Calculated properties

As measured, AgAlSe2 (I-42d) has a = 5.968 Å.
Task: estimate the r2SCAN+D4 result for chalcopyrite AgAlSe2 (I-42d).
Answer: lattice parameter a 5.981 Å and c 10.875 Å

Experimentally, CaSi2B2O8 (Pnma) has a refractive index of 1.633 (danburite, at 589 nm) and a size of the birefringence of 0.006 (danburite, single crystal, at 589 nm).
Task: estimate the r2SCAN meta-GGA result for CaSi2B2O8 (Pnma) (on the r2SCAN+rVV10 structure) (remark: of the electrons alone, at long wavelengths).
Answer: index of refraction 1.65 and birefringence 0.00447

Q: What does r2SCAN+rVV10 give for LiV3O8 (P21/m)?
A: The formation energy is -2.54 eV per atom.

Experiment gives LaRu4Sb12 (Im-3) a = 9.27 Å (filled skutterudite).
Task: estimate the DFT (PBEsol) result for LaRu4Sb12 (Im-3).
Answer: lattice parameter a 9.267 Å

Task: estimate the DFT-LDA result for ZrCl4 (P2/c).
Answer: computed band gap 3.34 eV

Experimentally, CoCO3 (R-3c) has a formation enthalpy of -172.39 kcal/mol (298 K).
Q: What does r2SCAN0 give for calcite-type CoCO3?
A: The formation energy is -1.73 eV per atom.

Q: What does HSE06 hybrid DFT give for orthorhombic Na3VB6O13 (#19) (on the r2SCAN structure) (remark: it relaxed far from the starting structure)?
A: The computed band gap is 5.17 eV.

When ScRh (Pm-3m) is measured, the formation enthalpy is -189 kJ/mol.
Q: What does PET-OMATPES (a learned potential that was trained on r2SCAN), at its own relaxed structure and not DFT's give for CsCl-type ScRh?
A: The formation energy is -1.08 eV per atom.